Q: What does r²SCAN give for zinc blende iron mononitride (F-43m, No. 216) (+0.5% equibiaxial strain in (001))?
A: The volume is 9.3 Å³/atom.
In the lab, unstrained FeN (F-43m) shows a volume of 9.99 Å³/atom (diffraction).

Q: What does PET-OMAD-S (machine-learned potential) give for monoclinic AlGa7P3As5 (Pm, No. 6)?
A: The energy of formation is -0.36 eV/atom.